| compound | symmetry | system | theory | remark | result | observed |
|---|---|---|---|---|---|---|
| WYBaNaO$_{6}$ | F$\bar{4}$3m | - | LDA | - | volume 14 Å³ per atom | - |
| AuCs$_{5}$O$_{2}$Se | P4/mmm | on the lattice of Cs5AuO2Te | LDA | - | lowest optical phonon at the zone centre (negative if imaginary) 21.21 cm⁻¹ | - |
| AlTiO3 | R-3 | (0001) in-plane biaxial strain of +1%, no out-of-plane cell relaxation | r2SCAN | without LO-TO splitting | highest zone-center phonon frequency 715 cm⁻¹ | - |
| Sn$_{2}$Ta | I4/mcm | - | vdW-DF-cx | doubtful: it includes the strain energy of another functional's geometry | formation energy -0.1 eV per atom | - |
| Pt$_{2}$FeMn | I$\bar{4}$m2 | - | HSE06 | - | lowest optical phonon at the zone centre (negative if imaginary) 109.2 cm⁻¹ | - |
| BeCs$_{4}$Sb$_{2}$ | R$\bar{3}$m | - | r2SCAN | - | hole mass (harmonic mean over directions) 1.406 m_e | - |
| GaCsNH | P3m1 | - | PBEsol | - | theoretical smallest direct gap 1.522 eV | - |
| rock-salt yttrium(III) nitride | Fm$\bar{3}$m | +1.5% biaxial strain in the (001) plane | PET-OMAD-S (machine-learned potential) | - | energy relative to the unstrained cell 6.978 meV/atom; mean in-plane stress, positive in tension 5.058 GPa | - |
| InIr$_{7}$ | Fm$\bar{3}$m | - | vdW-DF-cx | without LO-TO splitting | highest zone-center phonon frequency 244 cm⁻¹ | - |
| NbTiSi | Fmmm | - | LDA | - | density of states within about 0.2 eV of the Fermi level 0.706 states/eV per atom | - |
| CuZn$_{2}$Pd$_{5}$ | I4/mmm | - | r2SCAN | - | density 10.71 g/cm³; mean distance to the nearest neighbour 2.635 Å; lattice constant a 6.097 Å; lattice constant c 6.062 Å; mean distance from the Zn site to its 12 nearest neighbours 2.770 Å | - |
| BeLiP | P$\bar{6}$m2 | - | PET-MAD-S 1.6 (machine-learned potential) | - | volume 15 Å³ per atom | BeLiP (P4/nmm): volume 13.15 Å³/atom (diffraction) |
| ScYSb$_{2}$O$_{8}$ | I$\bar{4}$m2 | - | MACE-MPA-0 (machine-learned potential) | - | shear modulus (Hill average) 48.70 GPa; Young's modulus (Hill average) 129.6 GPa; elastic constant C11 206.2 GPa; elastic constant C12 61.88 GPa; elastic constant C13 90.27 GPa; elastic constant C33 275.0 GPa | - |
| CuMnCr$_{10}$ | C2/m | - | PBEsol+DMFT | - | largest lasting moment of a d shell in the paramagnet 1.392 μB; largest instantaneous moment of a d shell 2.504 μB; mass enhancement of the quasiparticles 1.788 | - |
| Mo$_{7}$Ti | P4/mmm | -2% biaxial strain in the (001) plane | r2SCAN | - | density of states within about 0.2 eV of the Fermi level 0.477 states/eV per atom; energy relative to the unstrained cell 20.27 meV/atom; mean in-plane stress, positive in tension -10.83 GPa | - |
| AgPtMg$_{4}$Ge$_{2}$ | P$\bar{6}$m2 | - | PBEsol | without LO-TO splitting | highest zone-center phonon frequency 312 cm⁻¹ | - |